First-principles data

Q: What does r2SCAN give for ordered Mg0.25Zn0.75O in Cm?
A: The hydrostatic piezoelectric coefficient is 0.8 pC/N, the largest piezoelectric shear coefficient is 17.8 pC/N and the largest coupling of a shear thickness vibration is 17.3 %.

Task: estimate the HSE06 result for O12 Sc6 W1 in R-3.
Answer: volume 11 Å³ per atom
As measured, it has a volume of 11.64 Å³/atom (diffraction).

Task: estimate the r²SCAN+rVV10 result for Ge1 Hf3 N1 in Cmcm.
Answer: shear modulus 105 GPa and Young's modulus 265 GPa

Task: estimate the r²SCAN+U result for Al3 Co1 O6 in R3.
Answer: formation energy -2.8 eV per atom

Q: What does rev-vdW-DF2 give for anti-CdI2-type dititanium monoxide in P-3m1?
A: The volume is 12 Å³ per atom.

Task: estimate the r²SCAN+rVV10 result for Bi3 N1 Sr5 in I4/mcm.
Answer: magnetic moment 0.0 μB per atom

Task: estimate the r2SCAN result for the (001) facet of tetragonal La-4310.
Answer: surface energy 1.1 J/m²

Q: What does r2SCAN give for PuNi2Ge2 in P4/nmm?
A: The bulk modulus is 129 GPa.

Task: estimate the Boltzmann equation in r²SCAN result for Rb2 Te7 Tl12 in P-3.
Answer: mean width of the phonons, as a share of their frequency, at 300 K by the Boltzmann equation in r2SCAN 8.97 %

Task: estimate the r²SCAN+rVV10 result for Ga4 Se7 Sr1 in Pc (temperature: 300, grain: 20).
Answer: lattice thermal conductivity in its best direction at 300 K by the Boltzmann equation in r2SCAN 0.85 W/(m K), mean lattice thermal conductivity with one isotope of each element at 300 K by the Boltzmann equation in r2SCAN 0.63 W/(m K), share of the heat-carrying phonons' scattering that is by four-phonon collisions at 300 K by the Boltzmann equation in r2SCAN 12.4 %, free path beyond which half of the heat is carried at 300 K by the Boltzmann equation in r2SCAN 12.2 nm, lattice thermal conductivity along a at 300 K by the Boltzmann equation in r2SCAN 0.83 W/(m K) and lattice thermal conductivity along b at 300 K by the Boltzmann equation in r2SCAN 0.52 W/(m K)

Task: estimate the r²SCAN+rVV10 result for the (0001) surface of In3AsSe3 in R3m.
Answer: surface energy 0.3 J/m²

Task: estimate the r2SCAN result for the (101) facet of Pt1 Sc1 Si1 in Pnma.
Answer: surface energy 1.5 J/m²